Simulation summary

Formula, Space group, System, Theory, Volume [Å³ per atom], experimental value
cubic SnZrBa₂O₆, Fm3̄m, -, PBE, 15, -
orthorhombic ordered Hf₁.₅Zr₀.₅N, Amm2, under an applied pressure of 10 GPa, r2SCAN, 15, -
tetragonal Pb₃S₂Se, I4/mmm, (001) in-plane biaxial strain of +1.6%, SevenNet-l3i5 (machine-learned potential), 29, -
CdSnO2, P4mm, -, rev-vdW-DF2, 17, -
GaSc5N6, Amm2, -1.5% biaxial strain in the (001) plane, PET-OMAD-S (machine-learned potential), 13, -
monoclinic ordered Mg₀.₅Zn₀.₅O, Cm, -, MACE-MPA-0 (machine-learned potential), 10, -
rhombohedral antimony, -, -, PW91, 32, "volume 29.96 Å³/atom (4 K, diffraction)"
AlSn2N, P63/mmc, -, WC, 19, -
tetragonal sodium zinc antimonide, P4/nmm, -, PBEsol, 24, volume 24.61 Å³/atom (diffraction)
Hf2Ti2VSi3, Pm, -, PBE, 17, -
delta-HAlO₂, Pmn2₁, -, r2SCAN+D4+SOC, 7, volume 7.05 Å³/atom (diffraction)
monoclinic ordered Ta₀.₂₅Nb₀.₇₅Se₂, P2/m, under uniaxial strain of -1.5% in the [100] direction, r2SCAN, 22, -
wurtzite GaN, P63mc, -, PBEsol, 11, volume 11.52 Å³/atom (diffraction)
ScHfH4, R-3m, -, PBEsol, 9, -
CaIn2Si2O8, P-3c1, -, MACE-MPA-0 (machine-learned potential), 15, -
cassiterite (tin dioxide), -, under uniaxial strain of +1% in the [001] direction, PBEsol, 12, unstrained SnO2 (P42/mnm): volume 11.91 Å³/atom (diffraction)
Al2PAs, R3m, -, PET-OMAD-S (machine-learned potential), 22, -
trigonal ReSeTe, P3̄m1, -, PBE+D3(BJ), 21, -
La2LuAl3Se9, Cmmm, at 6 GPa, PET-OMat-S (machine-learned potential), 22, -
orthorhombic ordered Sr₀.₂₅Ca₀.₇₅Si₂, C222, under uniaxial strain of -2.4% in the [010] direction, r2SCAN, 21, -
monoclinic Al₂Ga₄P₅Sb, Cm, (010) in-plane biaxial strain of -0.8%, MACE-MPA-0 (machine-learned potential), 22, -
trigonal ordered Cd₀.₈Hg₀.₂S, P3m1, under uniaxial strain of -0.8% in the [0001] direction, PET-OMAD-S (machine-learned potential), 25, -
monoclinic ordered PbS₀.₅Te₀.₅, Pm, -, PET-OMAD-S (machine-learned potential), 31, -
titanite (calcium titanium silicate), C2/c, (100) in-plane biaxial strain of +4.5%, SevenNet-0 (machine-learned potential), 13, unstrained CaTiSiO5 (C2/c): volume 11.49 Å³/atom (diffraction)
monoclinic ordered In₀.₅Sc₀.₅N, C2/m, -, revPBE, 13, -
rhombohedral scandium fluoride, R3̄c, -, PBE, 17, "ScF3 (Pm-3m): volume 16.15 Å³/atom (300 K, diffraction)"
CdZn4O5, Cm, -, MACE-MPA-0 (machine-learned potential), 13, -
cubic SrTiO3, Pm-3m, +0.8% uniaxial strain along [111], SevenNet-l3i5+D3(BJ) (machine-learned potential), 12, unstrained SrTiO3 (Pm-3m): volume 11.91 Å³/atom (diffraction)
Cd2SnO4, Fd-3m, -, SevenNet-l3i5 (machine-learned potential), 15, Cd2SnO4 (Pbam): volume 12.51 Å³/atom (diffraction)
orthorhombic ordered Mg₀.₇₅Zn₀.₂₅Te, Cmmm, -, PET-OMAD-S (machine-learned potential), 25, -
cubic PbFe₃, Fm3̄m, -, PBEsol, 14, -
Co2Pt2TiGe, P-6m2, -, MACE-MPA-0 (machine-learned potential), 14, -